Calculated properties

According to PBE, YbMg2SbBi (P3m1) (uniaxially strained by -2.25% along [0001]) (remark: doubtful) has a c of 7.434 Å and a longest center-to-vertex distance in the Mg coordination polyhedron of 3.371 Å. According to LDA, rock-salt VC (Fm-3m) (remark: without LO-TO splitting) has a highest optical phonon frequency at Γ of 585 cm⁻¹. At the r²SCAN level, ordered Ge0.5Si0.5O2 (Cmmm) (+1.6% (001) biaxial strain, out-of-plane dimension fixed) shows a strain energy per atom of 6.934 meV per atom and an avg. in-plane stress (+ = tension) of 8.789 GPa. According to HSE06, TaNb2SbO10 (Pm) has a calculated E_gap of 3.0 eV. At the PBE level, CsGeI2Br (Pmmm) (uniaxial [100] strain of +2%, laterally clamped) (remark: doubtful) shows a conduction-band effective mass of 0.21 m₀. According to PBE, CdZrCSe (P3m1) (uniaxial [0001] strain of +2%, laterally clamped) has a strain energy per atom of 0.859 meV per atom and a tension-positive uniaxial stress of 0.777 GPa. At the PBE+D3(BJ) level, ordered In0.5Ga0.5S0.5Se0.5 (P-6m2) (remark: without LO-TO splitting) shows a highest optical phonon frequency at Γ of 316 cm⁻¹. At the PET-OMat-S (machine-learned potential) level, Ge5Si3 (R3m) shows a volume per atom of 22 Å³ per atom. At the MACE-MPA-0+D3(BJ) (machine-learned potential) level, ZrSi2O6 (C222) shows a volume per atom of 17 Å³ per atom. According to PBE, ordered Na0.5Li0.5BiO3 (R3) (fixed NaLiNb2O6 cell) has an average nearest-neighbor distance of 2.069 Å and an average distance from the Bi site to the atoms in its nearest-neighbour shell of 2.093 Å. According to PBEsol, Fe3Al (Fm-3m) has a lowest optical phonon frequency at Γ (imaginary shown as negative) of 214.3 cm⁻¹. According to Stillinger-Weber (force field), ordered Hg0.5Zn0.5S0.75Se0.25 (P3m1) has a GH of 26.65 GPa, a VRH-averaged elastic modulus E of 71.68 GPa, an elastic stiffness constant C11 of 111.9 GPa, an elastic stiffness constant C12 of 58.85 GPa, an elastic stiffness constant C13 of 56.65 GPa and an elastic stiffness constant C33 of 124.0 GPa. Experimentally, unstrained Ni3Fe (Pm-3m) has a volume of 11.14 Å³/atom (diffraction). According to EAM (force field), intermetallic Ni3Fe (R-3m) (-2% biaxial strain parallel to (0001)) has a volume per atom of 11 Å³ per atom. At the PBE+U level, lanthanum manganese vanadium oxide (La2MnVO6) (P21/c) shows a formation energy per atom of -3.2 eV per atom. According to PET-OMat-S (machine-learned potential), vanadium zirconium tin hydride (V2ZrSnH2) (Pmm2) (remark: doubtful; without LO-TO splitting) has a highest optical phonon frequency at Γ of 1034 cm⁻¹. At the LDA level, ordered W0.5Mo0.5N (Pmm2) (uniaxially strained by +2% along [100]) (remark: doubtful: the average over energy may be far from the value at the Fermi level itself, and can even change the other way) shows an electronic density of states near the Fermi level (within about 0.2 eV) of 0.535 states/eV per atom. According to r²SCAN, MnSiO3 (R3c) (pressurized to 2.5 GPa) has a magnetic moment per atom of 1.0 μ_B/atom. At the r²SCAN level, In2GaAs2Sb (P3m1) (+1.8% shear strain between [1-100] and [0001]) shows a calculated E_gap of 0.0 eV. According to LDA, ordered HgSe0.25S0.75 (P-43m) has a volume per atom of 26 Å³ per atom. According to GFN1-xTB (tight binding), ordered In0.5Al0.5P (P-4m2) (+1.6% biaxial strain parallel to (001)) has a lowest optical phonon frequency at Γ (imaginary shown as negative) of 71.13 cm⁻¹. According to PBE, Bi2IrCoO6 (P4mm) has a magnetic moment per atom of 0.3 μ_B/atom. At the PBE level, intermetallic Y4MnIn (F-43m) shows a volume per atom of 27 Å³ per atom. At the PBE level, Co3Ni5Si3Ge (Pm) (applied [001]–[100] shear of +1.12%) shows an electronic density of states near the Fermi level (within about 0.4 eV) of 0.628 states/eV per atom. According to optB88-vdW, BiGaN2 (R-3m) has a volume per atom of 14 Å³ per atom.